First-principles data

crystal & space group & system & functional & remark & result & measured \\
\hline
hexagonal ordered GaTe$_{0.5}$Se$_{0.5}$ & P6$_3$mc, hexagonal & - & r2SCAN+D3(BJ) & - & hole conductivity effective mass (directional harmonic mean) 0.268 m_0 & - \\
rhombohedral ordered Ge$_{0.5}$Sn$_{0.5}$C(11$\bar{2}$0) slab & R3m, rhombohedral & thickness t = 6.8 Å & PBE & - & DOS near E$_F$ (about ±0.2 eV) 0.188 states/eV per atom & - \\
InGaAl2O6 & R3 & Sn substituting for In, 1 in 4 & PBEsol & - & substitution energy E$_{sub}$ 1.61 eV & - \\
rhombohedral CoAl & R$\bar{3}$m, rhombohedral & - & PBE & - & DOS near E$_F$ (about ±0.2 eV) 0.863 states/eV per atom; average Fermi velocity 2.622 10⁵ m/s; spin polarization near E$_F$ -43.53 %; highest spin moment of any atom 1.409 Bohr magnetons & - \\
cubic MnSe$_2$(001) slab & Pa$\bar{3}$, cubic & thickness t = 8.7 Å & PET-OMat-S (machine-learned potential) & not the ground state & surface energy 0.56 J/m2 & - \\
tetragonal Na$_2$BaNBr & P4/mmm, tetragonal & Cd substituting for Na (CdNa), with 25% cadmium & TPSS & - & DOS near E$_F$ (about ±0.4 eV) 0.187 states/eV per atom & - \\
BaTl2 & P63/mmc & (10-10) surface, 9.1 Å film & LDA & doubtful: it includes the strain energy of another functional's geometry & surface energy 0.95 J/m2 & - \\
orthorhombic Ti$_2$TaNbAl$_{12}$ & Pmmm, orthorhombic & neutral Ti vacancy (VTi), relative to the pure elements, supercell of 32 atoms & rSCAN & doubtful: it includes the strain energy of another functional's geometry & E$_f$ 2.91 eV & - \\
rhombohedral InAlSe$_3$ & R3c, rhombohedral & - & PET-OMat-S+D3(BJ) (machine-learned potential) & - & ΔH$_f$ -0.62 eV/atom & - \\
rhombohedral ordered Ga$_{0.5}$Al$_{0.5}$ & R$\bar{3}$m, rhombohedral & - & PET-MAD-S 1.6 (machine-learned potential) & - & volume per atom 16.4 Å3/atom & - \\
orthorhombic MgSn$_3$O$_4$ & Pmm2, orthorhombic & two-dimensional (2D) nanosheet, 1 ML & r2SCAN+rVV10 & doubtful: it includes the strain energy of another functional's geometry & ΔH$_f$ -1.65 eV/atom & - \\
BiCuSeO & P4/nmm & (100) surface, 4.0 Å film & PBEsol & - & calculated minimum direct energy gap 0.503 eV & - \\
4H-CdI2 & P63mc & - & PBE+D3(BJ) & - & calculated max. energy gap near E$_F$ 2.163 eV; calculated highest occupied to lowest unoccupied eigenvalue gap 2.163 eV & band gap 3.47 eV (an indirect gap, at an unstated temperature, from the absorption edge) \\
rhombohedral ordered AlP$_{0.2}$As$_{0.8}$ & R3m, rhombohedral & - & MACE-MPA-0 (machine-learned potential) & - & elastic stiffness coefficient c$_{44}$ 32.41 GPa; Poisson's ratio (Hill) 0.315; empirical Vickers hardness estimate 5.534 GPa; speed of sound (longitudinal, polycrystalline) 6.331 km/s; aggregate shear-wave velocity V$_S$ 3.288 km/s; Debye temperature from elastic wave velocities 386.3 K & - \\
trigonal In$_2$NP(11$\bar{2}$0) slab & P3m1, trigonal & thickness t = 7.8 Å & r2SCAN & - & surface energy 0.49 J/m2 & - \\
orthorhombic ZrGe$_2$O$_6$ & C222, orthorhombic & - & PBEsol & - & volume per atom 19.4 Å3/atom & - \\
MnP-type PtSi(001) slab & - & thickness t = 9.0 Å & r2SCAN & - & DOS near E$_F$ (about ±0.2 eV) 0.376 states/eV per atom & - \\
MoAlB MAB phase(001) slab & Cmcm, orthorhombic & thickness t = 10.8 Å & r2SCAN+rVV10 & doubtful: it includes the strain energy of another functional's geometry & surface energy 3.23 J/m2 & - \\
MgPtHgSi & P63mc & Ag substituting for Hg, 1 in 8 & PBE & - & substitution energy E$_{sub}$ -0.82 eV & - \\
tetragonal Si$_5$C(100) slab & I$\bar{4}$m2, tetragonal & hydrogen-terminated film, 7.1 Å thick & r2SCAN+rVV10 & - & surface formation energy with respect to the bulk and H$_2$ molecules -0.238 J/m2 & - \\
monoclinic ordered Ga$_{0.2}$Al$_{0.8}$P & Cm, monoclinic & neutral P vacancy (VP) (site 2 of 5), supercell of 30 atoms & PBEsol & - & avg. 1NN radial relaxation around the defect (+ outward, − inward) -0.224 Å; largest displacement magnitude among host-lattice atoms 0.371 Å & - \\
tetragonal La$_2$AuZn & P4/mmm, tetragonal & - & PBE & - & cell parameter a 3.794 Å; lattice parameter c 7.471 Å; density 8.340 g/cc; average nearest-neighbor distance 3.268 Å; minimum interatomic distance 3.268 Å & - \\
chalcopyrite AgGaS$_2$(110) slab & - & thickness t = 4.1 Å & SCAN & - & ionization energy 6.55 eV & - \\
Bi$_2$InSbS$_2$Te$_4$ & - & Pb substituting for Bi (PbBi) (site 2 of 2) in a sheet, substituted fraction x = 1/4 & r2SCAN & doubtful & total spin magnetic moment of the cell 1 Bohr magnetons & - \\